DFT results

When TiVO4 (I-4m2) (ε_biax = +2% in the (110) plane, all other strains zero) is calculated with GGA-PBEsol, the magnetic moment is 0.2 μB per atom.
We ran GFN1-xTB (tight binding) on ordered MoS1.5Se0.25Te0.25 (Pm) (remark: doubtful: it relaxed to a cell whose proportions differ from the given one's by over 8%) and found that its volume is 18 Å³ per atom.
We ran SCAN on ordered GaTe0.5Se0.25S0.25 (Pm) (remark: doubtful: it includes the strain energy of another functional's geometry) and found that its formation energy is -0.5 eV per atom.
When Ti2NbN3 (Immm) (+2% biaxial strain in the (100) plane) is calculated with PET-MAD-S 1.6 (machine-learned potential), the volume is 10 Å³ per atom.
We ran GGA-PBE on ThCr2Si2-type Co2TlS2 (I4/mmm) and found that its formation energy is -0.4 eV per atom.
When D03 Fe3Ga (Fm-3m) (spins alternating (110) planes) is calculated with GGA-PBEsol, the volume is 11 Å³ per atom. When Fe3Ga (Pm-3m) is measured, the volume is 12.45 Å³/atom (diffraction).
When YIn2N3 (C2/c) (-3% biaxial strain in the (001) plane) is calculated with PET-MAD-S 1.6 (machine-learned potential), the energy relative to the unstrained cell is 27.88 meV/atom and the mean in-plane stress, positive in tension is -11.89 GPa.
When PtCo3Si4 (R3) is calculated with r2SCAN+rVV10, the density of states within about 0.2 eV of the Fermi level is 0.424 states/eV per atom.
We ran GGA-PBEsol on Pt6Ge2Si (P-6) (biaxial ε_∥ = -1.6%, (11-20) plane) and found that its calculated band gap is 0.0 eV.
We ran HSE06@PBE on GaN5O14 (I-4) and found that its calculated smallest direct gap is 3.952 eV.
We ran vdW-DF-cx on Co2FeAl (Fm-3m) ([001] axis strained uniaxially by +1%) and found that its calculated band gap is 0.0 eV.
We ran GGA-PBEsol on MgFeF4 (Cmmm) ([001] axis strained uniaxially by -2.25%) and found that its lattice constant a is 6.731 Å, its lattice constant b is 6.905 Å, its lattice constant c is 2.958 Å, its density is 3.772 g/cm³, its mean distance to the nearest neighbour is 1.995 Å and its shortest distance from Fe to its first shell of neighbours is 2.046 Å.